PET-OMat-S (machine-learned potential) predicts that Mo7Cu in I4/mmm has a shear modulus (Hill average) of 80.78 GPa, a Young's modulus (Hill average) of 216.0 GPa, an elastic constant C11 of 342.7 GPa, an elastic constant C12 of 152.7 GPa, an elastic constant C13 of 172.3 GPa and an elastic constant C33 of 307.2 GPa. PBEsol gives LaVO4 in I41/a a shear modulus (Hill average) of 47.16 GPa, a Young's modulus (Hill average) of 126.8 GPa, an elastic constant C11 of 199.3 GPa, an elastic constant C12 of 115.9 GPa and an elastic constant C13 of 101.5 GPa. PET-OMat-S (machine-learned potential) gives In7NAs6 in R3m a shear modulus (Hill average) of 24.11 GPa, a Young's modulus (Hill average) of 62.63 GPa, an elastic constant C11 of 84.36 GPa, an elastic constant C12 of 37.59 GPa, an elastic constant C13 of 29.79 GPa and an elastic constant C33 of 105.0 GPa. PET-OMat-S (machine-learned potential) gives CoPdNi4 in Pm a shear modulus (Hill average) of 85.29 GPa, a Young's modulus (Hill average) of 222.5 GPa, a Poisson's ratio (Hill average) of 0.305, a longitudinal speed of sound in a polycrystal of 5.648 km/s, a transverse speed of sound in a polycrystal of 2.994 km/s and an elastic Debye temperature of 439.6 K. MACE-MPA-0 (machine-learned potential) predicts that AgCuAlInS4 in I-4 has a shear modulus (Hill average) of 20.58 GPa, a Young's modulus (Hill average) of 55.70 GPa, an elastic constant C11 of 79.22 GPa, an elastic constant C12 of 58.27 GPa, an elastic constant C13 of 53.84 GPa and an elastic constant C33 of 79.36 GPa. PET-OMat-S (machine-learned potential) predicts that Sc4Bi3Te in Cmmm has a shear modulus (Hill average) of 28.47 GPa, a Young's modulus (Hill average) of 73.42 GPa, a Poisson's ratio (Hill average) of 0.289, a longitudinal speed of sound in a polycrystal of 3.660 km/s, a transverse speed of sound in a polycrystal of 1.993 km/s and an elastic Debye temperature of 220.4 K. PBEsol gives IrInS4 in P2/m (same cell size and shape as IrAuS4) a shear modulus (Hill average) of 27.85 GPa, a Young's modulus (Hill average) of 70.56 GPa, a Poisson's ratio (Hill average) of 0.267, a longitudinal speed of sound in a polycrystal of 3.640 km/s, a transverse speed of sound in a polycrystal of 2.053 km/s and an elastic Debye temperature of 258.3 K. MACE-MPA-0 (machine-learned potential) predicts that Hg2ZnSeTe2 in P3m1 has a shear modulus (Hill average) of 14.71 GPa, a Young's modulus (Hill average) of 39.20 GPa, an elastic constant C11 of 61.73 GPa, an elastic constant C12 of 31.07 GPa, an elastic constant C13 of 22.92 GPa and an elastic constant C33 of 73.90 GPa. EAM (force field) predicts that CoAu2Pd in P4/mmm has a shear modulus (Hill average) of 45.02 GPa, a Young's modulus (Hill average) of 124.8 GPa, an elastic constant C11 of 250.6 GPa, an elastic constant C12 of 132.2 GPa, an elastic constant C13 of 167.6 GPa and an elastic constant C33 of 206.9 GPa. MACE-MPA-0 (machine-learned potential) predicts that Co3Zn in Imm2 has a shear modulus (Hill average) of 61.29 GPa, a Young's modulus (Hill average) of 164.4 GPa, a Poisson's ratio (Hill average) of 0.341, a longitudinal speed of sound in a polycrystal of 5.419 km/s, a transverse speed of sound in a polycrystal of 2.660 km/s and an elastic Debye temperature of 392.8 K. HSE06 gives ordered Sr0.5Ca0.5Pt3In2 in P6/mmm a shear modulus (Hill average) of 58.62 GPa, a Young's modulus (Hill average) of 151.1 GPa, an elastic constant C11 of 181.0 GPa, an elastic constant C12 of 63.25 GPa, an elastic constant C13 of 86.73 GPa and an elastic constant C33 of 266.9 GPa. PET-OMat-S (machine-learned potential) gives HfPd3Si4 in Pm a shear modulus (Hill average) of 26.59 GPa, a Young's modulus (Hill average) of 74.53 GPa, a Poisson's ratio (Hill average) of 0.401, a longitudinal speed of sound in a polycrystal of 4.563 km/s, a transverse speed of sound in a polycrystal of 1.853 km/s and an elastic Debye temperature of 246.1 K. SevenNet-l3i5 (machine-learned potential) gives La2Zr2S7 in Fd-3m a shear modulus (Hill average) of 25.89 GPa, a Young's modulus (Hill average) of 69.71 GPa, an elastic constant C11 of 115.4 GPa, an elastic constant C12 of 55.49 GPa, an elastic constant C44 of 23.49 GPa and a Poisson's ratio (Hill average) of 0.346. MACE-MPA-0+D3(BJ) (machine-learned potential) predicts that Ag2CdGeSe3Te in Cm has a shear modulus (Hill average) of 9.47 GPa, a Young's modulus (Hill average) of 26.44 GPa, a Poisson's ratio (Hill average) of 0.396, a longitudinal speed of sound in a polycrystal of 3.077 km/s, a transverse speed of sound in a polycrystal of 1.279 km/s and an elastic Debye temperature of 142.8 K. PET-OMat-S (machine-learned potential) predicts that Mg2SnSiN4 in Aem2 has a shear modulus (Hill average) of 74.38 GPa, a Young's modulus (Hill average) of 188.5 GPa, a highest zone-centre vibration of the computed cell of 873.4 cm⁻¹, an energy relative to the I-42m order of 14.04 meV/atom, a Poisson's ratio (Hill average) of 0.267 and a longitudinal speed of sound in a polycrystal of 7.511 km/s. GAM predicts that Mg2PAs3 in Cmc21 has a shear modulus (Hill average) of 22.61 GPa, a Young's modulus (Hill average) of 58.37 GPa, a Poisson's ratio (Hill average) of 0.291, a longitudinal speed of sound in a polycrystal of 4.793 km/s and a transverse speed of sound in a polycrystal of 2.604 km/s. PET-OMat-S (machine-learned potential) predicts that Sr2PdPtAu2Al4 in Amm2 has a shear modulus (Hill average) of 25.07 GPa, a Young's modulus (Hill average) of 67.28 GPa, a Poisson's ratio (Hill average) of 0.342, a longitudinal speed of sound in a polycrystal of 3.691 km/s, a transverse speed of sound in a polycrystal of 1.809 km/s and an elastic Debye temperature of 218.5 K. MACE-MPA-0 (machine-learned potential) predicts that V5RuGe2 in P-4m2 has a shear modulus (Hill average) of 84.08 GPa, a Young's modulus (Hill average) of 218.2 GPa, an elastic constant C11 of 307.0 GPa, an elastic constant C12 of 127.5 GPa, an elastic constant C13 of 109.2 GPa and an elastic constant C33 of 314.2 GPa. PET-OMat-S (machine-learned potential) gives InGa4N2As3 in R3m a shear modulus (Hill average) of 25.85 GPa, a Young's modulus (Hill average) of 69.06 GPa, an elastic constant C11 of 93.20 GPa, an elastic constant C12 of 57.47 GPa, an elastic constant C13 of 44.81 GPa and an elastic constant C33 of 160.8 GPa. HISS gives ordered MnAl0.5In0.5 in P4/mmm (remark: doubtful) a shear modulus (Hill average) of 32.06 GPa, a Young's modulus (Hill average) of 82.41 GPa, an elastic constant C11 of 122.7 GPa, an elastic constant C12 of 24.84 GPa, an elastic constant C13 of 40.13 GPa and an elastic constant C33 of 121.4 GPa. PET-MAD-S 1.6 (machine-learned potential) gives CaYAg2Ga4 in Amm2 a shear modulus (Hill average) of 42.33 GPa, a Young's modulus (Hill average) of 106.3 GPa, a Poisson's ratio (Hill average) of 0.256, a longitudinal speed of sound in a polycrystal of 4.412 km/s, a transverse speed of sound in a polycrystal of 2.528 km/s and an elastic Debye temperature of 310.4 K. SevenNet-l3i5 (machine-learned potential) predicts that CdPt2Al in P4/mmm (on the lattice of MgPt2Al) has a shear modulus (Hill average) of 33.85 GPa, a Young's modulus (Hill average) of 96.34 GPa, an elastic constant C11 of 238.0 GPa, an elastic constant C12 of 186.2 GPa, an elastic constant C13 of 195.0 GPa and an elastic constant C33 of 255.3 GPa. MACE-MPA-0 (machine-learned potential) predicts that MgScHf in I4mm has a shear modulus (Hill average) of 37.64 GPa, a Young's modulus (Hill average) of 94.31 GPa, an elastic constant C11 of 140.1 GPa, an elastic constant C12 of 16.56 GPa, an elastic constant C13 of 50.52 GPa and an elastic constant C33 of 70.06 GPa. PET-OMat-S (machine-learned potential) predicts that V3Pt5 in P4/mmm has a shear modulus (Hill average) of 100.4 GPa, a Young's modulus (Hill average) of 261.5 GPa, an elastic constant C11 of 429.5 GPa, an elastic constant C12 of 88.99 GPa, an elastic constant C13 of 150.0 GPa and an elastic constant C33 of 347.6 GPa. SevenNet-l3i5 (machine-learned potential) gives CuCdAlSe3 in Cm a shear modulus (Hill average) of 18.98 GPa, a Young's modulus (Hill average) of 51.19 GPa, a Poisson's ratio (Hill average) of 0.348, a longitudinal speed of sound in a polycrystal of 4.059 km/s, a transverse speed of sound in a polycrystal of 1.958 km/s and an elastic Debye temperature of 225.3 K. PET-OMat-S (machine-learned potential) gives Co2Pt7 in P-31m a shear modulus (Hill average) of 75.89 GPa, a Young's modulus (Hill average) of 204.1 GPa, an elastic constant C11 of 340.8 GPa, an elastic constant C12 of 172.6 GPa, an elastic constant C13 of 148.9 GPa and an elastic constant C33 of 345.6 GPa. r2SCAN gives magnesiochromite (MgCr2O4) (remark: not the ground state) a shear modulus (Hill average) of 82.92 GPa, a Young's modulus (Hill average) of 218.0 GPa, an elastic constant C11 of 270.9 GPa, an elastic constant C12 of 157.9 GPa, an elastic constant C44 of 107.3 GPa and a largest spin moment on one atom of 2.896 μB. In experiments on MgCr2O4 (Fd-3m), the ordered moment is 2.2 μB (spinel, for Cr). SevenNet-0 (machine-learned potential) predicts that W2ZnC in R-3m (remark: doubtful: it relaxed to a cell whose proportions differ from the given one's by over 8%) has a shear modulus (Hill average) of 63.53 GPa, a Young's modulus (Hill average) of 176.4 GPa, an elastic constant C11 of 394.5 GPa, an elastic constant C12 of 206.7 GPa, an elastic constant C13 of 209.5 GPa and an elastic constant C33 of 338.6 GPa. MACE-MPA-0 (machine-learned potential) predicts that Fe3Ni in P4/mmm has a shear modulus (Hill average) of 68.74 GPa, a Young's modulus (Hill average) of 183.3 GPa, an energy relative to the R-3m structure of 0.27 meV/atom, a Poisson's ratio (Hill average) of 0.334, a longitudinal speed of sound in a polycrystal of 5.872 km/s and a transverse speed of sound in a polycrystal of 2.934 km/s. r2SCAN gives FeIn3 in P42/mnm (remark: doubtful: a missing or small moment may come from starting with too little spin, or none) a shear modulus (Hill average) of 50.16 GPa, a Young's modulus (Hill average) of 126.0 GPa, an elastic constant C11 of 150.2 GPa, an elastic constant C12 of 57.65 GPa and an elastic constant C13 of 62.27 GPa. PET-OMat-S (machine-learned potential) gives CuRuTi2 in P4/mmm a shear modulus (Hill average) of 69.94 GPa, a Young's modulus (Hill average) of 182.6 GPa, an elastic constant C11 of 265.2 GPa, an elastic constant C12 of 108.5 GPa, an elastic constant C13 of 116.1 GPa and an elastic constant C33 of 202.3 GPa. MACE-MPA-0 (machine-learned potential) gives Li2O in P42/mnm a shear modulus (Hill average) of 30.54 GPa, a Young's modulus (Hill average) of 78.92 GPa, an elastic constant C11 of 71.37 GPa, an elastic constant C12 of 63.28 GPa, an elastic constant C13 of 36.96 GPa and an elastic constant C33 of 167.5 GPa. As measured, Li2O (Fm-3m) has a Young's modulus of 140 GPa (ceramic).